AlZn2La [Cmcm, #63] was studied in DFT (PBE), where its ΔEf equals -0.4 eV/atom. Within r²SCAN+U, Co4KO5 [C2/m, #12] is found to have a ΔEf of -1.2 eV/atom. RbTa(BO3)2 [R-3c] was studied in DFT (r2SCAN), where its ΔEf equals -2.8 eV/atom. K2SbAs3Te2 [P-1] was studied in r²SCAN+rVV10, where its ΔEf equals -0.5 eV/atom. Within DFT (r2SCAN), perovskite VYO3 [Pnma, #62] is found to have a ΔEf of -3.3 eV/atom. Within DFT (r2SCAN), NaScSe2 [P-3m1] is found to have a ΔEf of -1.8 eV/atom. Within DFT (r2SCAN), GaNiSi [I4/mmm, #139] is found to have a ΔEf of -0.3 eV/atom. Within DFT (r2SCAN), Al3Zr5 [I4/mmm, #139] is found to have a ΔEf of -0.4 eV/atom. As measured, Al3Zr5 (I4/mcm) has a formation enthalpy of -384 kJ/mol (Knudsen effusion). MoSi [P4/nmm, #129] was studied in DFT (r2SCAN), where its ΔEf equals -0.4 eV/atom. Within DFT (r2SCAN), Cd4Au [P-3m1, #164] is found to have a ΔEf of 0.0 eV/atom. MnEuSbF [P4/nmm, #129] was studied in DFT (r2SCAN), where its ΔEf equals -2.0 eV/atom. CdCs2F4 [I4/mmm, #139] was studied in r²SCAN+rVV10, where its ΔEf equals -2.8 eV/atom. ordered PbZr0.5Ti0.5O3 [I4mm, #107] was studied in r²SCANh, where its ΔEf equals -2.6 eV/atom. Within r²SCAN+rVV10, Zn2Lu3P3S2 [R-3m, #166] is found to have a ΔEf of -1.5 eV/atom. Within DFT (r2SCAN), OsNaO3 [Fd-3m, #227] is found to have a ΔEf of -1.4 eV/atom. Nb2MnS4 [Cc, #9] was studied in r²SCAN+rVV10, where its ΔEf equals -1.3 eV/atom. Within DFT (PBE), GdLiO2 [Pnma, #62] is found to have a ΔEf of -2.9 eV/atom. ordered ZnSe0.8S0.2 [R3m, #160] was studied in DFT (r2SCAN), where its ΔEf equals -0.9 eV/atom. Within DFT (r2SCAN), sodium bismuth fluoride [P3, #143] is found to have a ΔEf of -2.8 eV/atom. V2BS [P63/mmc, #194] was studied in DFT (PBE), where its ΔEf equals -0.7 eV/atom. Within r²SCAN+rVV10, tantalum oxytribromide [P42/mnm, #136] is found to have a ΔEf of -1.6 eV/atom. Within DFT (r2SCAN), Ni3Ta2 [Immm, #71] is found to have a ΔEf of -0.2 eV/atom. CsLaIrO6 [P312] was studied in DFT (r2SCAN), where its ΔEf equals -1.5 eV/atom. BiLi2Na [Fm-3m, #225] was studied in r²SCAN+rVV10, where its ΔEf equals -0.6 eV/atom.